When Sc2Se2S (space group C2/m, monoclinic) is calculated with HSE06, the calculated smallest direct gap is 2.37 eV.
We ran HSE06 on chalcopyrite MgGeP2 and found that its calculated smallest direct gap is 2.11 eV. In experiments on MgGeP2 (sphalerite, F-43m), the band gap is 2.0 eV.
We ran HSE06 on Cs2Li2SiO4 (space group P-1) and found that its calculated smallest direct gap is 5.68 eV and its calculated energy gap including spin-orbit interaction is 5.53 eV.
We ran HSE06 on CaNbO4 (space group P21/c) and found that its calculated smallest direct gap is 3.87 eV.
We ran HSE06 on Bi3AsTe6 (space group R3m, rhombohedral) and found that its calculated smallest direct gap is 0.85 eV, its crystal density is 7.10 g cm⁻³ and its formation energy ΔEcp relative to the most competing phases is 30 meV/atom.
We ran HSE06 on LiAlSe2 (space group Pna21) and found that its calculated smallest direct gap is 4.22 eV. Experimentally, it has a band gap of 3.6 eV (powder, optical band gap).
We ran HSE06 on Cs2SiCl6 (space group Fm-3m, cubic) and found that its calculated smallest direct gap is 4.61 eV.
When ZnNa2O2 (space group P21/c, monoclinic) is calculated with HSE06, the calculated smallest direct gap is 3.14 eV.
We ran HSE06 on Rb3BAs2 (space group C2/c, monoclinic) and found that its calculated smallest direct gap is 2.36 eV, its crystal density is 3.27 g cm⁻³ and its formation energy ΔEcp relative to the most competing phases is -29 meV/atom. In experiments on it, the density is 3.334 g/cm³ (monoclinic, single crystal, X-ray density).
We ran r²SCAN on TiLi4O4 (space group Cmcm, orthorhombic) and found that its calculated smallest direct gap is 5.21 eV.
We ran HSE06 on CdCa4S5 (space group R3m, rhombohedral) and found that its calculated smallest direct gap is 3.02 eV, its crystal density is 2.40 g cm⁻³ and its formation energy ΔEcp relative to the most competing phases is 244 meV/atom.
We ran HSE06 on InZnAsS (space group R3m, rhombohedral) and found that its calculated smallest direct gap is 0.92 eV and its calculated energy gap including spin-orbit interaction is 0.79 eV.
When Al4CdAs4Se (space group R3m, rhombohedral) is calculated with HSE06, the calculated smallest direct gap is 2.42 eV.
When MnBa2TeO6 (space group Fm-3m, cubic) is calculated with HSE06, the calculated smallest direct gap is 2.55 eV, the crystal density is 6.63 g cm⁻³ and the formation energy ΔEcp relative to the most competing phases is -42 meV/atom.
When AgPF6 (space group Fm-3m, cubic) is calculated with HSE06, the calculated smallest direct gap is 5.42 eV.
When ordered BeTe0.75Se0.25 (space group P-4m2, tetragonal) is calculated with HSE06, the calculated smallest direct gap is 2.60 eV and the calculated energy gap including spin-orbit interaction is 2.30 eV.
We ran HSE06 on V2CuO6 (space group P-1, triclinic) and found that its calculated smallest direct gap is 3.79 eV, its crystal density is 3.67 g cm⁻³ and its formation energy ΔEcp relative to the most competing phases is 2 meV/atom.
When SnS2 (space group R-3m, rhombohedral) is calculated with HSE06, the calculated smallest direct gap is 2.50 eV and the calculated energy gap including spin-orbit interaction is 2.26 eV. Measurements on SnS2 (CdI2 type, P-3m1) find a smallest direct gap of 2.88 eV (single crystal, forbidden direct transitions, optical absorption). Measurements on SnS2 (P-3m1) find a band gap of 2.28 eV (single crystal, XPS and inverse photoemission).
We ran HSE06 on BaSr2P2O8 (space group R-3m, rhombohedral) and found that its calculated smallest direct gap is 7.54 eV.
We ran HSE06 on UNiBa2O6 (space group Fm-3m, cubic) and found that its calculated smallest direct gap is 3.18 eV.
When AlSiTe (space group R-3m) is calculated with HSE06, the calculated smallest direct gap is 1.88 eV and the calculated energy gap including spin-orbit interaction is 1.40 eV.
When Sc2Se3 (space group Fddd, orthorhombic) is calculated with HSE06, the calculated smallest direct gap is 1.38 eV. When it is measured, the band gap is 2.13 eV.
We ran r²SCAN on Sn2Zn2AsP3 (space group C2, monoclinic) and found that its calculated smallest direct gap is 0.99 eV.
We ran HSE06 on MnFeO5P (space group Pnma, orthorhombic) and found that its calculated smallest direct gap is 2.14 eV.
When Ga2Sr3O6 (space group I4/mmm, tetragonal) is calculated with r2SCAN0, the calculated smallest direct gap is 4.75 eV, the crystal density is 5.63 g cm⁻³ and the formation energy ΔEcp relative to the most competing phases is 16 meV/atom.
When CS2O3F2 (space group P3121, trigonal) is calculated with HSE06, the calculated smallest direct gap is 4.15 eV.
We ran r2SCAN+rVV10 on Ge3P4 (space group P-43m, cubic) and found that its calculated smallest direct gap is 0.39 eV.
When CaMnF5 (space group C2/c) is calculated with r2SCAN+U, the calculated smallest direct gap is 2.19 eV.
We ran HSE06 on wurtz-stannite CdAg2GeS4 and found that its calculated smallest direct gap is 1.78 eV. When CdAg2GeS4 (Pna21) is measured, the band gap is 2.32 eV (UV/vis/NIR diffuse reflectance).
We ran r2SCAN+D4 on P4S10 (space group P-1, triclinic) and found that its calculated smallest direct gap is 2.74 eV.
We ran r2SCANh on wurtzite LiBr and found that its calculated smallest direct gap is 6.26 eV, its crystal density is 2.88 g cm⁻³ and its formation energy ΔEcp relative to the most competing phases is -946 meV/atom. In the lab, LiBr (Fm-3m) shows a density of 3464 kg/m³ (298 K). In the lab, LiBr (NaCl structure, Fm-3m) shows a band gap of 7.6 eV.
When FeBeTe2 (space group P-4m2, tetragonal) is calculated with HSE06, the calculated smallest direct gap is 2.44 eV.